{"formula": "Sr4As2HBr", "sg": "R-3m", "xc": "MS1", "mean atomic volume [Å3/atom]": 31}
{"formula": "3R-zinc indium sulfide", "case": "under biaxial strain of +1.5% in the (0001) plane", "xc": "rVV10", "mean atomic volume [Å3/atom]": 24, "experimental value": "unstrained ZnIn2S4 (R3m): volume = 22.65 Å³/atom (diffraction)"}
{"formula": "ScPO3", "sg": "R3m", "xc": "GGA-PBEsol", "mean atomic volume [Å3/atom]": 14}
{"formula": "Ba2NiCd", "sg": "R3m", "xc": "r²SCAN+rVV10", "mean atomic volume [Å3/atom]": 38}
{"formula": "InAl7N5P3", "sg": "Pm", "xc": "r²SCAN", "mean atomic volume [Å3/atom]": 14}
{"formula": "BaCdGaGe2", "sg": "I-4m2", "xc": "GGA-PBEsol", "mean atomic volume [Å3/atom]": 24}
{"formula": "15R-zinc sulfide", "case": "-3% strain applied along the [1-100] axis", "xc": "GGA-PBEsol", "mean atomic volume [Å3/atom]": 19, "experimental value": "unstrained ZnS (15-layer polytype, R3m): volume = 19.85 Å³/atom (diffraction)"}
{"formula": "CoNi3Si8", "sg": "Pm-3m", "case": "-0.75% uniaxial strain along [110]", "xc": "GFN1-xTB (tight binding)", "mean atomic volume [Å3/atom]": 14}